orthorhombic RhSi | DFT-r2SCAN (remark: not checked against measurements) | electron-phonon coupling constant λ 0.324 | transport electron-phonon coupling constant λ_tr (along a) 0.369 | transport electron-phonon coupling constant λ_tr (along b) 0.308 | transport electron-phonon coupling constant λ_tr (along c) 0.355 | logarithmic average phonon energy ω_log 14.9 meV
C15 CuBe2 | RPBE (remark: not checked against measurements) | electron-phonon coupling constant λ 0.182 | transport electron-phonon coupling constant λ_tr 0.196 | logarithmic average phonon energy ω_log 36.1 meV
CuAu-type LiBi | RPBE (remark: not checked against measurements) | electron-phonon coupling constant λ 0.644 | transport electron-phonon coupling constant λ_tr (along a) 0.762 | transport electron-phonon coupling constant λ_tr (along c) 0.686 | logarithmic average phonon energy ω_log 7.49 meV [experiment: electron–phonon coupling constant = 0.66 (by McMillan's formula, inverted McMillan formula)]
beta-WB | DFT-r2SCAN (remark: not checked against measurements) | electron-phonon coupling constant λ 0.675 | transport electron-phonon coupling constant λ_tr (along a) 0.714 | transport electron-phonon coupling constant λ_tr (along b) 0.652 | transport electron-phonon coupling constant λ_tr (along c) 0.754 | logarithmic average phonon energy ω_log 23.5 meV
tetragonal Ta2Be intermetallic (I4/mcm) | DFT-r2SCAN (remark: not checked against measurements) | electron-phonon coupling constant λ 0.493 | transport electron-phonon coupling constant λ_tr (along a) 0.524 | transport electron-phonon coupling constant λ_tr (along c) 0.490 | logarithmic average phonon energy ω_log 15.8 meV
beta1-Cu3Al (Fm-3m) | DFT-r2SCAN (remark: not checked against measurements; the phonons aren't converged; the lattice has imaginary phonons at 295 K in one or more functionals) | electron-phonon coupling constant λ 0.294 | transport electron-phonon coupling constant λ_tr 0.331 | logarithmic average phonon energy ω_log 12.6 meV
alpha-Ta | DFT-PBEsol (remark: not checked against measurements) | electron-phonon coupling constant λ 0.938 | transport electron-phonon coupling constant λ_tr 0.892 | logarithmic average phonon energy ω_log 12.6 meV [experiment: electron–phonon coupling constant = 0.78 (inversion of superconducting tunnelling spectra)]
fluorite-type PtGa2 | DFT-PBEsol (remark: not checked against measurements) | electron-phonon coupling constant λ 0.663 | transport electron-phonon coupling constant λ_tr 0.645 | logarithmic average phonon energy ω_log 8.41 meV
tetragonal yttrium nickel germanide (YNi2Ge2) (I4/mmm) | RPBE (remark: not checked against measurements) | electron-phonon coupling constant λ 0.434 | transport electron-phonon coupling constant λ_tr (along a) 0.514 | transport electron-phonon coupling constant λ_tr (along c) 0.423 | logarithmic average phonon energy ω_log 11.9 meV
γ2′-AuCd | r²SCAN + spin-orbit coupling (remark: not checked against measurements) | electron-phonon coupling constant λ 0.575 | transport electron-phonon coupling constant λ_tr (along a) 0.584 | transport electron-phonon coupling constant λ_tr (along b) 0.694 | transport electron-phonon coupling constant λ_tr (along c) 0.632 | logarithmic average phonon energy ω_log 5.15 meV
CrB-type ScSi (Cmcm) | DFT-PBEsol (remark: not checked against measurements) | electron-phonon coupling constant λ 0.223 | transport electron-phonon coupling constant λ_tr (along a) 0.243 | transport electron-phonon coupling constant λ_tr (along b) 0.229 | transport electron-phonon coupling constant λ_tr (along c) 0.264 | logarithmic average phonon energy ω_log 27.9 meV
hexagonal niobium sulfide (NbS) (P-6m2) | DFT-PBEsol (remark: not checked against measurements) | electron-phonon coupling constant λ 0.556 | transport electron-phonon coupling constant λ_tr (along a) 0.614 | transport electron-phonon coupling constant λ_tr (along c) 0.589 | logarithmic average phonon energy ω_log 24.2 meV